crystal  symmetry  system  functional  remark  result  measured
PdAgO2  Pmmm, #47  +2% biaxial strain parallel to (001), zero out-of-plane strain  rev-vdW-DF2  -  average DOS within approximately ±0.2 eV of the Fermi level 0.451 states/eV per atom; ⟨vF⟩ 3.163 10⁵ m/s; energy difference ΔE with respect to the unstrained lattice 7.692 meV per atom; half-trace of the in-plane stress tensor (compression negative) 4.624 GPa  -
La2PtCuGe2  P-6m2  -  PET-OMat-S (machine-learned potential)  without LO-TO splitting  highest Γ-point phonon frequency 206 cm⁻¹  -
spinel Zn2SnO4  Fd-3m, #227  -  r2SCAN  without LO-TO splitting  highest Γ-point phonon frequency 702 cm⁻¹  highest zone-centre phonon = 667 cm⁻¹ (inverse spinel, ceramic, 300 K, Raman spectroscopy)
LuGa2AlO6  R-3  -  LDA  -  hole conductivity effective mass (directional harmonic mean) 2.109 m0  -
Mg2Zn3Te5  I-4m2, #119  uniaxially strained by +1.5% along [110]  r2SCAN  -  total (electronic + ionic) dielectric constant 9.3  -
MgCuGa  I4mm, #107  -  SCAN  -  average DOS within approximately ±0.2 eV of the Fermi level 0.282 states/eV per atom; ⟨vF⟩ 10.63 10⁵ m/s  -
Hf2ZrVN4  Pmmm  -  HSE06  -  cell volume per atom 11.2 Å³/atom  -
MgZnO2  P-6m2  at 1.5 GPa  LDA  -  cell volume per atom 10.9 Å³/atom  -